Q: What does r2SCAN+rVV10 give for the neutral point defect V<sub>Ga</sub> in GaSn<sub>2</sub>Bi (No. 122) (Ga-rich)?
A: The defect formation energy is 0.91 eV.

Task: estimate the r²SCAN result for Mg<sub>3</sub>Al<sub>9</sub>O<sub>15</sub>N (No. 6).
Answer: formation enthalpy -3.13 eV atom⁻¹

Task: estimate the r²SCAN result for the (20-3) surface of Sc3TeS (P21/m).
Answer: WF 3.13 eV

Task: estimate the r²SCAN result for Ta<sub>2</sub>Se (No. 12).
Answer: net magnetic moment μ 0.00 μ_B/atom

Task: estimate the the study of doping limits (r2SCAN, against HSE06's band edges) result for MgGa<sub>2</sub>SiN<sub>4</sub> (No. 31).
Answer: VBM-referenced Fermi energy at the hole-doping limit 1.65 eV and CBM energy minus n-type Fermi-level pinning energy 0.66 eV

Task: estimate the r²SCAN result for Nb2Sb4O11 (P-1).
Answer: bulk elastic modulus 47 GPa

Q: What does r2SCAN+rVV10 give for La<sub>3</sub>Te<sub>2</sub>S (No. 164)?
A: The theoretical density is 6.34 g/cm3, the decomposition energy ΔE<sub>d</sub> (compound minus competing phases) is 22 meV atom⁻¹, the cohesion energy is 5.49 eV atom⁻¹ and the DOS at the Fermi level is 0.66 per eV per atom.

Q: What does r2SCAN+rVV10 give for the (10-10) BaIn<sub>2</sub>P<sub>2</sub> surface (No. 194)?
A: The surface energy per unit area is 0.75 J/m^2.

Q: What does r²SCAN give for the (011) Li<sub>2</sub>Mg<sub>6</sub>Al surface (No. 69)?
A: The WF is 3.35 eV.

Q: What does GGA-PBEsol give for the (10-10) In<sub>2</sub>Ga<sub>4</sub>O<sub>9</sub> surface (No. 165)?
A: The surface energy per unit area is 1.23 J/m^2.

Task: estimate the a hydrogen-like model (on r2SCAN's band mass) result for the point defect F<sub>i</sub> in Cu<sub>2</sub>CdSnSeS<sub>3</sub> (No. 8) (remark: a hydrogen-like estimate).
Answer: acceptor ionization energy ΔE<sub>A</sub> from the valence band edge 0.06 eV and deepest defect energy level (above the VBM or below the CBM, whichever is closer) 0.06 eV

Q: What does r2SCAN+U give for tetragonal rutile SnO<sub>2</sub> (spin-restricted)?
A: The formation enthalpy is -1.97 eV atom⁻¹.
Experimentally, SnO2 (tetragonal, P42/mnm) has a formation enthalpy of -580.7 kJ/mol (298 K).

Task: estimate the r2SCAN+rVV10, against HSE06's band edges result for the point defect H<sub>i</sub> in Ag<sub>3</sub>SbSe<sub>2</sub>S<sub>2</sub> (No. 5).
Answer: deepest defect energy level (above the VBM or below the CBM, whichever is closer) 0.38 eV, position of the defect's donor level below E<sub>CBM</sub> 0.38 eV, acceptor ionization energy ΔE<sub>A</sub> from the valence band edge 0.70 eV and formation energy of H_i⁺ at the VBM 0.49 eV

Q: What does evGW0 give for Sr2ScSbO6 (P21/c)?
A: The computed band-gap energy is 6.88 eV.

Q: What does HSE give for NaNbO3 (R3c)?
A: The computed E<sub>g</sub> (direct) is 4.30 eV and the computed band gap including spin-orbit coupling is 4.27 eV.
When NaNbO3 (Pbcm) is measured, the smallest direct gap is 4.45 eV (295 K, spectroscopic ellipsometry). When NaNbO3 (orthorhombic perovskite, Pbcm) is measured, the band gap is 3.45 eV.

Q: What does r²SCAN give for ScZr<sub>7</sub> (No. 71)?
A: The bulk elastic modulus is 85 GPa.